First-principles data

We ran HSE06@PBE on LiBO2 (P21/c) (-0.75% uniaxial strain along [001]) and found that its calculated minimum direct energy gap is 7.511 eV. Experimentally, unstrained LiBO2 (P21/c) has an optical gap of 7.56 eV (vacuum-UV transmission cutoff).
We ran PBE+D3(BJ) on WS2 (P63/mmc) (+3.6% biaxial strain in the (0001) plane) and found that its atomic volume is 18.5 Å3/atom. Experiment gives unstrained WS2 (P63/mmc) a volume of 17.68 Å³/atom (diffraction).